DFT results

## melilite-type CuO7Si2Sr2
r2SCAN results
maximum magnetic moment on an individual atom: 0.69 μ_B
μ_0M_s: 0.00 T
energy of the lowest non-ferromagnetic order relative to the ferromagnetic state: -4 meV per magnetic atom

## CuSe3TlZr (#63)
r2SCAN results
cell volume per atom: 24.1 Å3/atom

## HfO4W (#65)
r2SCAN results
calculated energy gap: 0.00 eV

## Cu2GeHgS3Se (#8), Mo-for-Cu substitution (Mo_Cu)
the study of a defect (r2SCAN, along one configuration coordinate) results
defect luminescence FWHM at 300 K: 0.18 eV

## (11-20)-oriented 8H-silicon carbide surface (#186)
r2SCAN+rVV10 results
ionization potential (IP): 5.60 eV
experiment: SiC (phase not stated): ionisation energy 6.5 eV (approximate value)

## gallium(III) sulfide (Ga2S3) (#164)
r2SCAN+rVV10 results
compression modulus: 45 GPa
experiment: Ga2S3 (Cc): bulk modulus 49 GPa (powder, high-pressure X-ray diffraction data of Lai et al.)

## Ba15Cu8MnO24 (#1)
r2SCAN+U results
cell volume per atom: 16.9 Å3/atom

## V2O3 (C2/c), (11-1) surface
r2SCAN+U results
E_ads(H) on an anion: -0.04 eV